formula & symmetry & system & method & result & measured \\
\hline
AgSbNb2O7 & I-4m2 & at 2.5 GPa & LDA & atomic volume 13 Å3/atom & - \\
Lu2TiAlO6 & Fm-3m & - & PBEsol & spin polarisation near the Fermi level 50.18 %; largest on-site spin moment 0.411 μB & - \\
NiAl & C2/m, No. 12 & - & LDA & atomic volume 12 Å3/atom & NiAl (Pm-3m): volume 11.96 Å³/atom (diffraction) \\
wurtzite CdS & - & - & r2SCAN & softest optical mode frequency at q = 0 (negative if unstable) 42.03 1/cm & - \\